D022 Pt3V, (001) in-plane biaxial strain of -2.4% by PBEsol -> density of electronic states g(E) within roughly 0.2 eV on either side of the Fermi level 0.867 states/eV per atom, mean magnitude of the group velocity on the Fermi surface 3.461 10⁵ m/s, electron spin polarization in an energy window around EF 21.70 %, maximum site-projected spin moment 0.542 μB, strain-induced change in total energy 21.67 meV/atom, average in-plane stress (tensile positive) -10.76 GPa [experimental value: unstrained Pt3V (phase not stated): ordered moment 1 μB (for V, 1.7 K, atomically ordered)]
diindium monoxide (In2O), sheet by PBEsol (remark: doubtful; without LO-TO splitting) -> maximum zone-center phonon frequency (no LO-TO splitting) 247 1/cm
Cu3SbS4 in P-43m, cubic by r2SCAN -> density of electronic states g(E) within roughly 0.2 eV on either side of the Fermi level 0.221 states/eV per atom
ordered Sn1.5Si0.5Pb in P3m1, trigonal, in the Sn3Ge2Si lattice by HSE06 -> density of electronic states g(E) within roughly 0.4 eV on either side of the Fermi level 0.098 states/eV per atom
SnCdO2 in Pmm2, orthorhombic by HISS -> calculated bandgap energy 1.5 eV
BiIn5S9 in Cm, monoclinic by HSE06+D3(BJ) -> calculated smallest valence-to-conduction band gap at the same k-point 2.583 eV
PtWGe in Pnma, orthorhombic by r2SCAN -> Debye temperature derived from elastic moduli 280.7 K
TiPt2CoGe2 in P-6m2 by r2SCAN (remark: doubtful) -> stiffness matrix element C11 34.61 GPa, stiffness matrix element C12 366.2 GPa, stiffness matrix element C13 85.33 GPa, stiffness matrix element C33 349.9 GPa, stiffness matrix element C44 -9.53 GPa
zinc tungsten oxide (ZnWO4) in C2, monoclinic by PET-OMAD-S (machine-learned potential) -> mean atomic volume 11 Å³/atom [experimental value: ZnWO4 (P2/c): volume 11.07 Å³/atom (293 K, diffraction)]
InAl2Ga2Sb5 in Cm, Cm order by PET-OMat-S (machine-learned potential) -> GH 25.01 GPa, isotropic Young's modulus in the Voigt–Reuss–Hill (VRH) scheme 62.94 GPa, Γ-point frequency of the computational cell's topmost phonon branch 294.6 1/cm, relative energy E_rel (reference: Imm2 ordering) -0.172 meV/atom, Hill-averaged Poisson ratio 0.258, theoretical Vickers hardness (Hv, empirical model) 3.776 GPa
Zn3STe2 in C222, orthorhombic, atomic ordering with P2 symmetry by r2SCAN -> relative energy E_rel (reference: C222 ordering) 0.008 meV/atom
VAg3Sc3Te8 in R-3m, rhombohedral, under 1.5 GPa pressure by r2SCAN -> magnetic moment 0.1 Bohr magnetons per atom